DFT results

At the r2SCAN meta-GGA level, Cu2SnSb in R-3m (remark: doubtful: it relaxed to a cell whose proportions differ from the given one's by over 8%; without LO-TO splitting) shows a top zone-centre optical mode of 158 cm^-1.
According to r2SCAN meta-GGA, TaGe in P3m1 (remark: doubtful: it relaxed to a cell whose proportions differ from the given one's by over 8%; without LO-TO splitting) has a top zone-centre optical mode of 256 cm^-1.
At the PET-OMat-S (machine-learned potential) level, Cd2Hg2ZnSe5 in R3m shows a lowest optical-branch frequency at the BZ center (negative for an imaginary mode) of 19.81 cm^-1.
According to DFT-LDA, CdZn4Se4Te in R3m (at 1 GPa) has a mean atomic volume of 23.6 Å3/atom.
At the DFT (PBEsol) level, B19 TiPt in Pmma (-1% biaxial strain in the (001) plane) shows a mean atomic volume of 14.9 Å3/atom. In the lab, unstrained TiPt (Pm-3m) shows a volume of 16.26 Å³/atom (diffraction).
According to AM05, Pt4SiGe3 in Pm (remark: doubtful: it includes the strain energy of another functional's geometry) has an E_form of -0.57 eV/atom.
At the HSE06@PBE level, RbLaO2 in R-3m shows a computed minimum direct energy gap of 4.929 eV.
At the DFT (PBEsol) level, CuSi2P3 in Imm2 (12 GPa) shows a lowest optical-branch frequency at the BZ center (negative for an imaginary mode) of 51.01 cm^-1, an average lattice thermal conductivity at room temperature of 17.55 W/(m·K) and an orientation-averaged phonon thermal conductivity at room temperature for isotopically pure material of 17.80 W/(m·K).